Simulation summary

Crystal & Space group & Case & Theory & Remark & Result & measured \\
\hline
orthorhombic magnesium selenide (MgSe) & #59 & - & DD-r2SCANH & - & calculated widest band gap in the vicinity of the Fermi level 4.652 eV; calculated electronic gap between occupied and empty levels 4.652 eV & MgSe (zincblende, F-43m): band gap = 4.0 eV \\
orthorhombic Ga$_5$In$_3$P$_7$As & #25 & neutral In vacancy (site 1 of 3), 32-atom cell & DFT-PBEsol & doubtful & calculated widest band gap in the vicinity of the Fermi level 0.666 eV & - \\
Pb4SnS3Se2 & Imm2 & Ge substituting for Pb (site 4 of 4), 1 in 12 & DFT-HSE06 & doubtful: the cells may differ in a second way, such as a distortion that only some of them made, so their differences needn't come from the stated change & calculated widest band gap in the vicinity of the Fermi level 0.641 eV; calculated electronic gap between occupied and empty levels 0.641 eV & - \\
Be2ZnTe3 & Cc & - & DFT-r2SCAN & - & calculated widest band gap in the vicinity of the Fermi level 2.394 eV; calculated electronic gap between occupied and empty levels 2.394 eV & - \\
Na3Ag3Mn3Te5S & P31m & middle pair & DFT-HSE06 & not the ground state & calculated widest band gap in the vicinity of the Fermi level 1.079 eV; calculated electronic gap between occupied and empty levels 1.079 eV; total spin moment per cell 30 μB; maximum local spin moment 4.572 μB; pair association energy (negative favors association) -0.061 eV & - \\
wolframite-type magnesium tungstate & - & Rh dopant on a W site, 1 in 8 & HSEsol & - & calculated widest band gap in the vicinity of the Fermi level 2.101 eV; calculated electronic gap between occupied and empty levels 2.101 eV; total spin moment per cell 3 μB; maximum local spin moment 1.162 μB & undoped MgWO4 (wolframite, monoclinic, P2/c): band gap = 4.06 eV \\
triclinic HgSrAs$_2$O$_7$ & #2 & F dopant on an O site (site 4 of 7), 1 in 28 & DFT-PBEsol & - & calculated widest band gap in the vicinity of the Fermi level 1.381 eV; calculated electronic gap between occupied and empty levels 0.000 eV & - \\
monoclinic ferric titanate (Fe$_2$TiO$_5$) & #15 & - & DFT-HSE06 & - & calculated widest band gap in the vicinity of the Fermi level 3.447 eV; calculated electronic gap between occupied and empty levels 3.447 eV; maximum local spin moment 4.026 μB & Fe2TiO5 (Cmcm): band gap = 2.2 eV (n-type) \\
tetragonal gallium(III) sulfide (Ga$_2$S$_3$) & #109 & Co dopant on a Ga site, 1 in 16 & DD-r2SCANH & - & calculated widest band gap in the vicinity of the Fermi level 2.316 eV; calculated electronic gap between occupied and empty levels 1.377 eV; total spin moment per cell 2 μB; maximum local spin moment 2.407 μB & undoped Ga2S3 (Cc): band gap = 3.2 eV \\
Ga2Se3 & I41md & neutral Se vacancy (3-fold site), 40-atom cell & CAM-B3LYP & - & calculated widest band gap in the vicinity of the Fermi level 5.098 eV; calculated electronic gap between occupied and empty levels 5.098 eV & undoped Ga2Se3 (β, Cc): band gap = 1.96 eV (300 K, indirect, electroabsorption) \\
orthorhombic AlLiSi$_2$O$_6$ & #21 & Hg dopant on an Al site, 1 in 4 & optB88-vdW & - & calculated widest band gap in the vicinity of the Fermi level 3.740 eV; calculated electronic gap between occupied and empty levels 0.268 eV & - \\
hexagonal Mo$_3$Mg$_2$O$_8$ & #186 & - & r2SCAN0 & doubtful: this method may have relaxed the cell to another structure than the given one & calculated widest band gap in the vicinity of the Fermi level 2.883 eV; calculated electronic gap between occupied and empty levels 2.883 eV & - \\
In4GaAlP6 & P3m1 & As substituting for P (site 4 of 6), 1 in 18 & HSE06@PBE & doubtful & calculated widest band gap in the vicinity of the Fermi level 1.419 eV & - \\
rhombohedral SnHfPb$_2$O$_6$ & #146 & Al dopant on a Pb site (site 1 of 2), 1 in 6 & DFT-r2SCAN & - & calculated widest band gap in the vicinity of the Fermi level 1.280 eV; calculated electronic gap between occupied and empty levels 0.544 eV & - \\
cubic Sc$_4$C$_3$ & #220 & - & DD-RSH-CAM & - & calculated widest band gap in the vicinity of the Fermi level 0.909 eV; calculated electronic gap between occupied and empty levels 0.909 eV & - \\
copper molybdate-III & - & Co dopant on a Mo site, 1 in 4 & M06-SX & not the ground state; doubtful & calculated widest band gap in the vicinity of the Fermi level 2.002 eV; calculated electronic gap between occupied and empty levels 2.002 eV; total spin moment per cell 3 μB; maximum local spin moment 0.789 μB & - \\
orthorhombic Cd$_3$Se$_2$Te & #43 & P dopant on a Se site (site 2 of 3), 1 in 8 & DFT-HSE06 & - & calculated widest band gap in the vicinity of the Fermi level 1.245 eV; calculated electronic gap between occupied and empty levels 0.000 eV & - \\
monoclinic SrP$_4$ & #14 & neutral P self-interstitial, 30-atom cell & DFT-PBEsol & - & calculated widest band gap in the vicinity of the Fermi level 0.234 eV; calculated electronic gap between occupied and empty levels 0.000 eV & - \\
trigonal Ge$_2$As$_2$Te$_5$ & #164 & Zr dopant on a Te site (next to 3 As), 1 in 20 & PBE0-1/3 & doubtful & calculated widest band gap in the vicinity of the Fermi level 0.810 eV; calculated electronic gap between occupied and empty levels 0.810 eV & - \\
rhombohedral ScKSeTe & #160 & neutral K vacancy, 28-atom cell & DFT-HSE06 & - & calculated widest band gap in the vicinity of the Fermi level 1.676 eV; calculated electronic gap between occupied and empty levels 0.000 eV & - \\
stishovite (SiO2) & P42/mnm & H substituting for O, 6.25% H & DD-RSH-CAM & - & calculated widest band gap in the vicinity of the Fermi level 5.448 eV; calculated electronic gap between occupied and empty levels 2.937 eV; total spin moment per cell 1 μB; maximum local spin moment 0.216 μB & undoped SiO2 (P42/mnm): optical gap = 8.75 eV (single crystal, 290 K, optical absorption threshold) \\
cubic beryllium telluride (BeTe) & #216 & Si dopant on a Be site, 1 in 27 & DFT-PBEsol & - & calculated widest band gap in the vicinity of the Fermi level 0.629 eV; calculated electronic gap between occupied and empty levels 0.282 eV & undoped BeTe (F-43m): band gap = 2.8 eV \\
orthorhombic Au$_5$Rb$_7$O$_2$ & #71 & F dopant on an O site, 1 in 4 & DFT-HSE06 & doubtful: the cells may differ in a second way, such as a distortion that only some of them made, so their differences needn't come from the stated change & calculated widest band gap in the vicinity of the Fermi level 1.105 eV; calculated electronic gap between occupied and empty levels 0.000 eV & - \\
monoclinic lanthanum disilicate (La$_2$Si$_2$O$_7$) & #12 & - & DD-RSH-CAM & - & calculated widest band gap in the vicinity of the Fermi level 8.178 eV; calculated electronic gap between occupied and empty levels 8.178 eV & - \\
KYIn2Br6 & R3 & neutral yttrium-on-indium antisite (site 2 of 2), supercell of 30 atoms & DFT-HSE06 & - & calculated widest band gap in the vicinity of the Fermi level 2.156 eV; calculated electronic gap between occupied and empty levels 0.752 eV; total spin moment per cell 2 μB; maximum local spin moment 0.574 μB & - \\
delafossite YCuO2 & R-3m & Cd substituting for Y, 1 in 7 & DFT-HSE06 & - & calculated widest band gap in the vicinity of the Fermi level 3.052 eV; calculated electronic gap between occupied and empty levels 0.000 eV; total spin moment per cell 1 μB; maximum local spin moment 0.183 μB & undoped YCuO2 (phase not stated): optical gap = 3.5 eV \\
X1-LSO & - & Li dopant on a Si site, 1 in 4 & DFT-HSE06 & - & calculated widest band gap in the vicinity of the Fermi level 3.224 eV; calculated electronic gap between occupied and empty levels 2.443 eV; total spin moment per cell 3 μB; maximum local spin moment 0.756 μB & undoped Lu2SiO5 (C2/c): optical gap = 6.6 eV (8 K) \\
monoclinic Ga$_4$InAgTe$_8$ & #5 & Cd dopant on a Ga site (site 2 of 3), 25% Cd & DFT-r2SCAN & - & calculated widest band gap in the vicinity of the Fermi level 0.285 eV; calculated electronic gap between occupied and empty levels 0.000 eV & - \\
monoclinic Ga$_2$Si$_2$O$_7$ & #14 & - & DFT-HSE06 & - & calculated widest band gap in the vicinity of the Fermi level 5.816 eV; calculated electronic gap between occupied and empty levels 5.816 eV & - \\
orthorhombic zinc silicon nitride & #33 & - & RS-DDH & - & calculated widest band gap in the vicinity of the Fermi level 5.235 eV; calculated electronic gap between occupied and empty levels 5.235 eV & - \\
hexagonal lutetium scandate (LuScO$_3$) & #194 & La dopant on a Sc site, 1 in 6 & DD-RSH-CAM & - & calculated widest band gap in the vicinity of the Fermi level 6.268 eV; calculated electronic gap between occupied and empty levels 6.268 eV & - \\
rhombohedral Ni$_3$PtO$_6$ & #146 & neutral O vacancy (site 2 of 2), 40-atom cell & DFT-HSE06 & - & calculated widest band gap in the vicinity of the Fermi level 1.166 eV; calculated electronic gap between occupied and empty levels 1.166 eV; total spin moment per cell 0.000 μB; maximum local spin moment 1.727 μB & - \\